Computed values

formula, space group, system, method, remark, result, experiment
PbHfO3, Pbam, -, DFT-r2SCAN, -, mean electron effective mass 0.35 electron masses, -
MnSe2Zn, "R3m, No. 160", -, PW91, -, net magnetic moment 1.25 μB per atom, -
wurtzite AlSb, "P63mc, No. 186", +0.8% biaxial strain in the (0001) plane, GW (G0W0@PBE), -, theoretical band gap 1.39 eV, "unstrained AlSb (sphalerite, F-43m): band gap = 1.6 eV (298 K)"
AlAs2Ga2P, "P3m1, No. 156", "+1.5% biaxial strain in the (11-20) plane, other dimensions held", DFT-r2SCAN, -, mean distance to the nearest neighbour 2.431 Å; shortest distance from Ga to its first shell of neighbours 2.401 Å; longest distance from Ga to its first shell of neighbours 2.479 Å, -
δ-GaSe, "P63mc, No. 186", "+2.4% biaxial strain in the (0001) plane, other dimensions held", r2SCAN+D3(BJ)-ATM, doubtful, mean electronic relative permittivity 6.715; long-wavelength refractive index (mean over directions) 2.591, "unstrained GaSe (phase not stated): electronic permittivity = 7.443 (high frequency), refractive index = 3 (at 514 nm)"
ZrTi4N5, I4/m, "+2.4% uniaxial strain along [100], other dimensions held", DFT-PBE, -, theoretical band gap 0.00 eV, -
CdS2Sn, "P4mm, No. 99", -, rev-vdW-DF2, -, lattice constant a 5.025 Å; lattice constant c 3.837 Å; density 5.061 g/cm³; mean distance to the nearest neighbour 2.643 Å, -
PdMn, P4/mmm, -, DFT-r2SCAN, -, volume 14.9 Å³ per atom, volume = 14.84 Å³/atom (diffraction)